hexagonal Ti6AuTe2 (P-62m) / HISS / mean atomic volume: 18.0 Å³/atom
cubic MgSc3O (Pm-3m) / TM / mean atomic volume: 18.0 Å³/atom
Ca2Ir3Si (R-3m) / HISS / mean atomic volume: 17.0 Å³/atom
monoclinic Cd2Si2PAs3 (C2) / MACE-MPA-0 (machine-learned potential) / mean atomic volume: 24.0 Å³/atom
rhombohedral BN, at 2 GPa / DFT-LDA / mean atomic volume: 8.2 Å³/atom; vs experiment: BN (F-43m) at ambient pressure: volume = 5.91 Å³/atom (diffraction)
hexagonal MgAgBi (P63mc) / SevenNet-0 (machine-learned potential) / mean atomic volume: 25.6 Å³/atom
tetragonal CaMg6Y (P4/mmm) / r2SCAN+SOC / mean atomic volume: 26.2 Å³/atom
rhombohedral CoSnF6 (R-3) / HSEsol / mean atomic volume: 13.8 Å³/atom; vs experiment: volume = 13.65 Å³/atom (diffraction)